DFT results

* Cr2GeN in #194: r2SCAN net magnetization 1.29 μB/atom
* MoPO5 in #15, at 8 GPa: SCAN0 net magnetization 0.14 μB/atom
* FePtCu in #44, spins parallel: LDA net magnetization 1.02 μB/atom
* VCu3 in #221: r2SCAN+SOC net magnetization 0.83 μB/atom
* MnFe2Al3 in Cmmm: LDA net magnetization 0.49 μB/atom
* BaMnOsO6 in #149: HSEsol net magnetization 0.33 μB/atom
* La2NiAlO6 in #148, spins alternating (0001) planes: PBEsol net magnetization 0.00 μB/atom
* Fe3Co3Ni in #42: r2SCAN net magnetization 2.10 μB/atom
* FeGaIn in #47, spins alternating (001) planes: PBEsol net magnetization 0.00 μB/atom
* L10 NiPt, +1.5% shear strain between [001] and [100]: PBEsol net magnetization 0.47 μB/atom; vs experimental value: unstrained Ni0.5Pt0.5 (alloy, Fm-3m): saturation moment per atom = 0.22 μB (average moment per atom)
* LaFeSe3 in #62, spins ferromagnetic: r2SCAN net magnetization 0.77 μB/atom
* ThMn2Si2 in #139, spins up-up-down: HSEsol net magnetization 0.29 μB/atom
* MnFe2Co4Pt2 in #156, +2% biaxial strain in the (0001) plane: PBEsol net magnetization 1.71 μB/atom
* CoPt2Ni9 in #123: r2SCAN net magnetization 0.79 μB/atom
* BaCrF6 in Fm-3m, spins parallel: optPBE-vdW net magnetization 0.25 μB/atom
* H6NiO3F3 in #160: HSE03 net magnetization 0.08 μB/atom